Computed values

According to PET-OMat-S+D3(BJ) (machine-learned potential), ordered InSe0.5S0.5 (space group P-6m2, No. 187) (+1.5% biaxial strain in the (0001) plane, other dimensions held) has an energy relative to the unstrained cell of 3.443 meV/atom and a mean in-plane stress, positive in tension of 1.223 GPa.
At the r²SCAN level, β-Si3N4 (at 10 GPa) shows a hole mass (harmonic mean over directions) of 0.989 m_e.
At the r²SCAN+rVV10 level, IrAl3 (space group P-6m2) (remark: doubtful) shows a mean Fermi velocity of 5.695 10⁵ m/s.
At the PBEsol+D3(BJ) level, AlBN2 (space group P3m1, No. 156) (-2% uniaxial strain along [11-20]) shows a theoretical band gap of 3.81 eV.
At the r²SCAN level, rutile GeO2 (space group P42/mnm) shows an elastic constant C33 of 612.9 GPa, an elastic constant C44 of 161.3 GPa, a Poisson's ratio (Hill average) of 0.265, a longitudinal speed of sound in a polycrystal of 8.750 km/s, a transverse speed of sound in a polycrystal of 4.946 km/s and an elastic Debye temperature of 775.7 K. As measured, GeO2 (P42/mnm) has a C33 of 599.4 GPa (rutile structure, 298 K), a C44 of 161.5 GPa (single crystal, ultrasonics), a Poisson's ratio of 0.26 (tetragonal, isotropic average), a longitudinal speed of sound of 8.56 km/s (rutile, 293 K, Hill average of single-crystal elastic constants, ultrasonic pulse), a transverse speed of sound of 4.9 km/s (rutile, 298 K) and a Debye temperature of 773.3 K (rutile, 293 K, from elastic constants, Hill average of single-crystal elastic constants, ultrasonic pulse).
According to MACE-MPA-0 (machine-learned potential), NbMoN2 (space group P-3m1, No. 164) (+2% uniaxial strain along [0001]) has an energy relative to the unstrained cell of 9.781 meV/atom and a uniaxial stress, positive in tension of 15.05 GPa.
According to mBJ, BiScO3 (space group R3c) (-1% biaxial strain in the (0001) plane) (remark: doubtful) has a hole mass (harmonic mean over directions) of 2.109 m_e.
At the GGA-PBEsol level, Ba3Mn2O8 (space group R-3m, No. 166) (+0.5% uniaxial strain along [0001]) shows an electron effective mass of 1.64 electron masses.
According to HSE06@PBE, Hf2N2S (space group P-3m1) has a theoretical band gap of 1.90 eV.
At the HSEsol level, an ultrathin sheet of BiSbSTe2 shows an ionization energy of 5.51 eV.
According to PET-MAD-S 1.6 (machine-learned potential), TiSi2O6 (space group C2, No. 5) (+1.5% biaxial strain in the (001) plane, other dimensions held) (remark: without LO-TO splitting) has a highest zone-center phonon of 1066 cm⁻¹.
According to GW (G0W0 from PBE), ordered Sn0.5Ge0.5Se0.5Te0.5 (space group Pmn2_1, No. 31) (+1.5% uniaxial strain along [100]) has a theoretical smallest direct gap of 0.709 eV.
According to r²SCAN, Ta2Al3C4 (space group P6_3/mmc, No. 194) (+1% biaxial strain in the (11-20) plane) has a density of states within about 0.4 eV of the Fermi level of 0.133 states/eV per atom, an energy relative to the unstrained cell of 3.010 meV/atom and a mean in-plane stress, positive in tension of 4.292 GPa.
At the PBE+D3(BJ) level, ordered WS0.25Se1.75 (space group Cm, No. 8) shows a shortest distance from Se to its first shell of neighbours of 2.531 Å and a longest distance from Se to its first shell of neighbours of 2.543 Å.
According to r²SCAN, hexagonal LiO (space group P6_3/mmc, No. 194) (+1.5% biaxial strain in the (0001) plane) has an electron effective mass of 0.90 electron masses.
According to LDA, ReNbTe4 (space group P3m1) (at 3 GPa) has a density of states within about 0.2 eV of the Fermi level of 0.690 states/eV per atom.
According to GFN1-xTB (tight binding), 2H-WSe2 (space group P6_3/mmc, No. 194) (+1% biaxial strain in the (0001) plane) has an energy relative to the unstrained cell of 2.356 meV/atom and a mean in-plane stress, positive in tension of 1.954 GPa.
According to GGA-PBEsol, spinel MgAl2S4 (+0.5% biaxial strain in the (001) plane) has a volume of 18.8 Å³ per atom. Measurements on unstrained MgAl2S4 (Pnma) find a volume of 19.10 Å³/atom (diffraction).
At the GGA-PBEsol level, Zr2MoHfSi4 (space group Pm, No. 6) (remark: doubtful: it includes the strain energy of another functional's geometry) shows a formation energy of -0.77 eV per atom.
According to PBE+U, Li3Co3MnO8 (space group R-3m, No. 166) has a lattice constant a of 5.661 Å and a lattice constant c of 14.47 Å.
At the SevenNet-l3i5 (machine-learned potential) level, In2AuSb3 (space group P-3m1, No. 164) shows a volume of 28.0 Å³ per atom.
According to GGA-PBEsol, Ba2CuTeSe6 (space group I4/m, No. 87) (at 1 GPa) has a volume of 27.0 Å³ per atom.
At the r²SCAN level, ordered Hf0.5Zr0.25Ti0.25O2 (space group C222, No. 21) (+0.8% uniaxial strain along [001]) shows a longest distance from Ti to its first shell of neighbours of 2.038 Å and a mean transverse strain of -0.335 %.
At the r²SCAN level, CuNbO3 (space group R-3c, No. 167) shows a theoretical smallest direct gap of 0.471 eV. In the lab, CuNbO3 (C2/m) shows a smallest direct gap of 2.09 eV (powder, diffuse reflectance).